tetragonal YPtZn (space group I4mm, tetragonal), copper replacing zinc (Cu_Zn), 20% Cu doping | PBEsol | unit-cell parameter a: 3.536 Å | lattice parameter c: 8.861 Å | average bond length at the dopant site (14 nearest neighbors): 3.105 Å | lattice volume change on a per-atom basis: -0.784 %
cubic TiPtSi (space group F-43m, cubic), (110) surface plane, 8.3 Å thin film | PBE | ionization potential (IP): 4.18 eV
monoclinic Bi2Sb4Se6Te3 (space group C2/m, monoclinic), two-dimensional structure, thickness 1 layer | PBE+D3(BJ) | ionization potential (IP): 5.50 eV
monoclinic GeSSe (space group C2, monoclinic), gallium replacing germanium (Ga_Ge), 1-in-12 replacement | PBEsol (remark: doubtful: the moment doesn't fit the electron count, so bands are partly filled on this k-mesh) | total magnetization of the cell: 0.656 Bohr magnetons | maximum atom-resolved spin moment: 0.058 Bohr magnetons
CaF2 (space group Pnma), neutral F vacancy (3-fold site), 24-atom cell, Ca-rich | PBEsol | E_form: 0.67 eV
chalcopyrite CuInSe2, aluminum replacing indium (Al_In), 1-in-8 replacement | PBEsol | unit-cell parameter a: 5.746 Å | lattice parameter c: 11.53 Å | average bond length at the dopant site (4 nearest neighbors): 2.438 Å | lattice volume change on a per-atom basis: -1.612 %
wurtzite ZnO (space group P63mc, hexagonal) | PBE | unit-cell parameter a: 3.280 Å | lattice parameter c: 5.293 Å; vs expt.: a = 3.25, c = 5.21 Å
wurtzite InSb (space group P63mc), (11-20) surface, 7.0 Å film | LDA (remark: doubtful: it includes the strain energy of another functional's geometry) | surface formation energy: 0.50 J/m^2
rhombohedral InGaPAs (space group R3m, rhombohedral), (11-20) surface plane, 6.2 Å thin film | r²SCAN+D3(BJ) | ionization potential (IP): 5.33 eV
Fe3Ni2 (space group P4/mmm), Co substituting for Fe (site 3 of 4), 16.7% Co | LDA | N(E) within ~0.4 eV of EF: 1.036 states/eV per atom | electron spin polarization in an energy window around EF: -23.30 % | total magnetization of the cell: 15.98 Bohr magnetons | maximum atom-resolved spin moment: 2.408 Bohr magnetons
body-centered cubic Li, (110) surface plane, 14.6 Å thin film | PBE+D3(BJ) | calculated energy band gap: 0.00 eV; vs expt.: bulk Li (bcc, Im-3m): band gap = 0 eV (a metal, no gap)
rhombohedral ScBiO3 (space group R3c, rhombohedral), tin replacing scandium (Sn_Sc), 1-in-6 replacement | PBEsol (remark: doubtful: it includes the strain energy of another functional's geometry) | substitutional energy: 6.88 eV
β-Si3N4 (space group P63/m, hexagonal), (0001) surface plane, 7.3 Å thin film | LAK | calculated minimum direct band gap: 2.503 eV; vs expt.: bulk Si3N4 (γ, spinel, Fd-3m): band gap = 5.05 eV (direct)
orthorhombic Nb2CN (space group Imm2, orthorhombic), (100) surface plane, 6.0 Å thin film | MACE-MPA-0 (machine-learned potential) | surface formation energy: 2.11 J/m^2
fcc In, (311) surface plane, 10.1 Å thin film | PET-OMAD-S (machine-learned potential) | surface formation energy: 0.45 J/m^2; vs expt.: In (I4/mmm): mean surface energy = 0.6 J/m²
MgLiBi (space group F-43m), (110) surface, 11.4 Å film | BLYP | electron work function: 2.70 eV
tetragonal ZrTaC2 (space group P4/mmm, tetragonal), (110) surface plane, 6.8 Å thin film | r2SCAN (remark: doubtful: it includes the strain energy of another functional's geometry) | surface formation energy: 1.52 J/m^2
rhombohedral Si2GeSn (space group R3m, rhombohedral), (11-20) surface plane, film thickness: 4.1 Å, termination: H | PBEsol | nucleus-to-nucleus film thickness excluding hydrogen atoms: 2.118 Å | minimum interatomic distance excluding H atoms: 2.383 Å
ScInO3 (space group R3c), (11-20) surface, 8.0 Å film | SCAN | ionization potential (IP): 6.68 eV
CaCu5-type YCo5 | r2SCAN | N(E) within ~0.4 eV of EF: 1.055 states/eV per atom | electron spin polarization in an energy window around EF: -71.55 % | maximum atom-resolved spin moment: 1.859 Bohr magnetons; vs expt.: ordered moment = 1.77 μB (for Co, polarized neutron diffraction)
rhombohedral GaAl3O6 (space group R-3, rhombohedral), (11-20) surface plane, 9.8 Å thin film | HSE06 | calculated minimum direct band gap: 5.217 eV; vs expt.: GaAl3O6 (alloy, R-3c): band gap = 7.88 eV (film, XPS energy-loss onset)
C54 TiSi2 (space group Fddd, orthorhombic), (001) surface plane, 4.2 Å thin film | LDA | electron work function: 4.21 eV; vs expt.: TiSi2 (Fddd): work function = 3.95 eV
trigonal InGa5N6 (space group P31m, trigonal), (10-10) surface plane, 9.7 Å thin film | PBEsol | calculated minimum direct band gap: 1.501 eV
LaYO3 (space group P3m1), (11-20) surface, 5.7 Å film | PBEsol | ionization potential (IP): 3.89 eV